Calculated properties

At the PET-MAD-S 1.6 (machine-learned potential) level, the In₂AlAs₃ (100) surface (space group #44) (4.2 Å film) shows a γ_surf of 0.54 J/m2.
According to GGA-PBEsol, the CdCrSe₂ (112̄0) surface (space group #160) (8.3 Å film) has an electronic DOS in a window of about ±0.2 eV centered on the Fermi energy of 0.240 states/eV per atom, a spin polarization around the Fermi energy of 99.15 % and a maximum spin magnetic moment on a single atom of 3.604 μ_B.
At the PET-OMAD-S (machine-learned potential) level, the (11-20) surface of TaMoCN (space group P-6m2) (7.2 Å film) shows a γ_surf of 1.45 J/m2.
At the mBJ level, a neutral Hf-on-vanadium antisite defect (Hf_V) in HfVO₄ (space group #31) (24-atom cell) shows a net spin magnetisation per cell of 3 μ_B and a maximum spin magnetic moment on a single atom of 0.911 μ_B.
According to PBEsol+D3(BJ), a neutral Cu interstitial in GaAlAs2 (space group C222) (24-atom cell, from the pure elements) (remark: doubtful: it includes the strain energy of another functional's geometry) has a defect formation energy of 1.49 eV.
According to r²SCAN, NiAs-type PtBi (space group P63/mmc) (remark: doubtful) has an electronic DOS in a window of about ±0.2 eV centered on the Fermi energy of 0.449 states/eV per atom.
At the optB88-vdW level, γ-InSe shows an electron effective mass of 0.07 mₑ. Experiment gives it an electron mass of 0.138 m_e (gamma polytype, rhombohedral, in the basal plane, cyclotron mass measurement).
At the LDA level, the (110) surface of TaNbRu2 (space group P4/mmm) (4.3 Å film) (remark: doubtful: it includes the strain energy of another functional's geometry) shows a γ_surf of 2.89 J/m2.